Sr$_2$Si$_5$N$_8$ in Pmn2$_1$ was studied in r2SCAN+D4, where its lattice constant a equals 5.694 Å, its lattice constant b equals 6.814 Å and its lattice constant c equals 9.312 Å.

Be$_2$C (beryllium carbide) in Fm$\bar{3}$m was studied in OFR2, where its volume equals 6.8 Å³ per atom. When Be2C (Fm-3m) is measured, the volume is 6.77 Å³/atom (diffraction).

Within revPBE+D3, hexagonal chromium disilicide is found to have a formation energy of -0.62 eV per atom. In experiments on it, the formation enthalpy is -23.1 kcal/mol, or -0.334 eV/atom (298 K).

BiSeI (bismuth selenoiodide) in Pnma (r2SCAN+rVV10 optimized structure) was studied in CAM-B3LYP, where its computed least direct gap equals 4.65 eV. When BiSeI (Pnma) is measured, the smallest direct gap is 1.39 eV (film, room-temperature photoluminescence peak).

Within r2SCANh, tremolite (Ca$_2$Mg$_5$Si$_8$O$_{24}$H$_2$) is found to have a formation energy of -3.02 eV per atom. Experimentally, it has a formation enthalpy of -12306 kJ/mol, or -3.1107 eV/atom (tremolite, 298 K, assessed for consistency with phase equilibria).

rock-salt LiCl in Fm-3m was studied in DFT (r2SCAN), where its lattice constant a equals 5.118 Å. In the lab, LiCl (Fm-3m) shows a = 5.155 Å (rock-salt, 298 K, salt in PDMS foam, dry N2, after cooling from 80 C, in situ XRD).

Within revPBE+D3, MnB$_4$ (manganese tetraboride) in P2$_1$/c is found to have an isotropic shear modulus of 257 GPa, an isotropic Young's modulus of 597 GPa, an isotropic Poisson's ratio of 0.160, an elastic constant C11 of 562 GPa, an elastic constant C12 of 92.2 GPa and an elastic constant C13 of 110 GPa.

Au$_3$Hf in Pmmn was studied in revTPSS, where its formation energy equals -0.50 eV per atom.

NaCl-type strontium oxide (single point on the r2SCAN geometry) was studied in CAM-B3LYP, where its computed least direct gap equals 8.12 eV. As measured, SrO (Fm-3m) has a smallest direct gap of 5.79 eV (NaCl type, single crystal, 2 K, direct gap at X point).

Within DFT (LDA), LiYbW2O8 in P2/c is found to have a spin moment of Yb of 0.82 μB.

Within rVV10, chalcopyrite cadmium silicon phosphide is found to have a formation energy of -0.21 eV per atom. In experiments on CdSiP2 (I-42d), the formation enthalpy is -108.8 kJ/mol.

Within MS2, CePt2 in Fd-3m is found to have a lattice constant a of 7.683 Å. When CePt2 (Fd-3m) is measured, a = 7.71 Å (Cu2Mg type (C15)).